Simulation summary

## LiCuSb in F-43m
DFT-PBEsol results
ρ: 6.01 g/cm^3
DOS(EF): 0.37 per eV per atom

## Na2MgGeO4 in Pmn21
DFT (r2SCAN) results
atomic volume: 13 Å³ per atom

## YRu2Si2 in I4/mmm
PET-OMat, quasi-harmonic to first order, on a structure that the potential relaxed and DFT didn't results
average linear thermal expansion coefficient at 300 K (machine-learning potential): 7.0 ×10⁻⁶ K⁻¹
mean αL (ML potential, 300–1000 K): 7.6 ×10⁻⁶ K⁻¹
thermodynamic Grüneisen parameter at 300 K computed with a machine-learned interatomic potential: 1.42
thermal pressure coefficient at 300 K from a machine-learning potential: 3.10 MPa/K
linear thermal expansion coefficient along the a axis at 300 K from a machine-learning potential: 4.9 ×10⁻⁶ K⁻¹
MLIP-predicted axial thermal expansion coefficient αb at 300 K: 4.9 ×10⁻⁶ K⁻¹

## KLaPdO3 in C2/m
r2SCAN+rVV10 results
ρ: 5.85 g/cm^3
formation energy with respect to competing phases: -10 meV atom⁻¹
cohesion energy: 5.25 eV atom⁻¹

## La3CuGeO7 in P63
r2SCAN, for one domain at 0 K results
unsigned longitudinal piezoelectric modulus d in the c direction: 11.5 pC/N

## NiRhBe2 in Fm-3m
DFT (r2SCAN) results
net spin moment: 0.0 μB per atom

## AgAl2 in Cmcm
DFT (r2SCAN) results
net spin moment: 0.0 μB per atom

## YNbB4 in P6/mmm
DFT (r2SCAN) results
phonon-limited resistivity along the most conductive direction at 300 K: 7.00 μΩ-cm
maximum-to-minimum directional resistivity ratio: 2.10
phonon-limited resistivity at 77 K from the Ziman formula (r2SCAN): 0.46 μΩ-cm
r2SCAN phonon-limited TCR at 300 K: 0.515 % per K
Drude mean free time of electrons at 300 K from the r2SCAN functional: 28.1 fs
unscreened plasma frequency ωp from the r²SCAN functional: 4.53 eV

## LiUO2(BO3) in P-1
r2SCAN+rVV10 results
atomic volume: 13 Å³ per atom
expt.: LiUO2(BO3) (P21/c): volume 12.58 Å³/atom (diffraction)

## BaTl2Se in P4/mmm
r2SCAN+rVV10 results
photon-energy span of the hyperbolic band: 1.23 eV
C*: 12
L*: 78
CIELAB red–green component: 10
CIELAB b*: 7
lowest principal plasma energy: 0.36 eV

## Sc2InN in P63/mmc
r2SCAN+rVV10, from the optical spectrum results
Drude plasma frequency: 4.35 eV

## Na4SnW3O12 in Cc, gap: G0W0
the Bethe-Salpeter equation (on r2SCAN's bands) results
Eb^BSE (lowest singlet exciton): 1.158 eV
energy offset ΔE of the lowest optically bright exciton from the lowest singlet state: 0.000 meV
offset above S1 of the lowest singlet exciton that is not optically dark: 0.000 meV
total oscillator strength of the first bright excitonic transition: 0.53 per nm³
oscillator strength of the first bright exciton along its strongest polarization direction: 1.6 per nm³
exciton singlet–triplet splitting: 331.5 meV